Simulation summary

| Formula | Space group | System | measured | Method | Remark | Result |
|---|---|---|---|---|---|---|
| trigonal Hf2Se3 | P-31c, #163 | neutral Hf self-interstitial (Hf_i), 40-atom supercell | - | HSEsol | - | density of states within about 0.4 eV of the Fermi level 0.394 states/eV per atom |
| orthorhombic SeSi | Cmc21, #36 | - | - | vdW-DF-cx | - | hole mass (harmonic mean over directions) 2.166 m_e |
| Fe9Se8 | Fm-3m | - | - | GGA-PBEsol | doubtful | net magnetic moment 0.8 μB/atom |
| CoB2O4 | C2/c | - | - | BEEF-vdW | not the ground state | largest spin moment on one atom 2.624 μB |
| CsGaP | Immm | (100) surface, 5.8 Å film | - | r²SCAN | doubtful: the run may have ended in a false, metastable or unconverged electronic or spin state | theoretical band gap 0.0 eV |
| hexagonal CoNi | P-6m2, #187 | (11-20) surface plane, t_film = 7.4 Å | - | BEEF-vdW | - | surface energy 2.4 J/m2 |
| Ti2Ru3Ga | P-3m1 | Ge substituting for Ga, 1 in 6 | - | HSE | - | density of states within about 0.4 eV of the Fermi level 0.366 states/eV per atom |
| monoclinic ordered LaP0.8Sb0.2 | C2/m, #12 | (100) surface plane, t_film = 12.4 Å | - | r²SCAN | - | mean distance to the nearest neighbour 2.885 Å; distance between the film's outermost nuclei 10.88 Å; shortest distance between two atoms 2.739 Å |
| cubic AlNbNiRu | F-43m, #216 | (110) surface plane, t_film = 10.7 Å | - | SG4 | - | surface energy 2.2 J/m2 |
| cubic Mo2NbTi | Fm-3m, #225 | - | - | PET-MAD-S 1.6 (machine-learned potential) | - | volume 16 Å³/atom |
| rhombohedral LaLuO3 | R-3, #148 | - | LaLuO3 (Pnma): optical gap = 5.6 eV (at an unstated temperature, on a single crystal) | DSH | - | theoretical band gap 6.5 eV |
| orthorhombic ordered Sr1.5Ca1.5V2O7 | Cmmm, #65 | - | - | r²SCAN | - | formation energy -3.0 eV/atom |
| tetragonal ordered Ba0.5Sr0.5Zn | P4/mmm, #123 | - | - | HSE | - | density of states within about 0.4 eV of the Fermi level 0.661 states/eV per atom |
| monoclinic AlTe | C2/m, #12 | two-dimensional (2D) nanosheet, 1 ML | - | vdW-DF-cx | - | ionization energy 4.9 eV |
| Zr5AgSn3 | P63/mcm | neutral Zr vacancy (14-fold site), 36-atom cell, from the pure elements | - | r2SCAN+SOC | doubtful: it includes the strain energy of another functional's geometry | formation energy 2.6 eV |
| monoclinic Pt2Se8SnTi | C2/m, #12 | neutral Se vacancy (V_Se) (site 4 of 4), 24-atom supercell | - | v2-sregTM | - | density of states within about 0.4 eV of the Fermi level 0.243 states/eV per atom |
| UO2F2 | R-3m | sheet, 3 layers | - | TASK | - | ionization energy 9.2 eV |
| Y3Zn2Ga | P4/mmm | - | - | r²SCAN | - | lattice constant a 3.561 Å; lattice constant c 10.74 Å; density 5.698 g/cm³; mean distance to the nearest neighbour 3.082 Å; shortest distance between two atoms 3.067 Å |
| tetragonal FeRhTa4 | P4/mcc, #124 | - | - | OFR2 | - | theoretical band gap 0.0 eV |
| monoclinic ordered Ga0.375Al0.625P0.125As0.875 | Pm, #6 | - | - | PET-OMAD-S (machine-learned potential) | - | bulk modulus 68 GPa |
| Ba2Pt5Au5 | Pmmm | Hg substituting for Au (next to 2 Au and 4 Pt), 10% Hg | - | GGA-PBEsol | - | density of states within about 0.4 eV of the Fermi level 0.450 states/eV per atom |
| orthorhombic Ag3Au | Cmcm, #63 | (001) surface plane, t_film = 7.1 Å | - | BLYP | doubtful: the k-mesh, or the interpolation on it, may be too coarse | work function 4.5 eV |
| tetragonal SeSiU | I4/mmm, #139 | neutral interstitial B (B_i), 30-atom supercell, referenced to the pure elements | - | GAM | doubtful: it includes the strain energy of another functional's geometry | formation energy -0.6 eV |
| orthorhombic Mo3Ti | Cmmm, #65 | - | - | EAM (force field) | - | volume 16 Å³/atom |